Cd2ZnSe3 (space group Imm2), (010) surface, 12.6 Å film by HSE06 → calculated direct gap E$_{g}$,dir 2.123 eV; vs expt.: bulk Cd2ZnSe3 (alloy, P63mc): band gap 1.99 eV (295 K, photoluminescence)
Cu$_{3}$Ni$_{3}$Sn$_{2}$ (space group Pm, No. 6) by MACE-MPA-0 (machine-learned potential) → cell volume per atom 13.5 Å3/atom
B$_{3}$InN$_{4}$ (space group P3m1, No. 156) by HSE06 → calculated gap between the highest occupied and lowest unoccupied levels 0.949 eV
As$_{2}$Nb$_{3}$P$_{2}$Ta (space group C2, No. 5), neutral arsenic-site vacancy (V$_{\mathrm{As}}$) (site 2 of 2), 32-atom supercell, elemental reference states by rev-vdW-DF2 (remark: doubtful: it includes the strain energy of another functional's geometry) → formation enthalpy 3.91 eV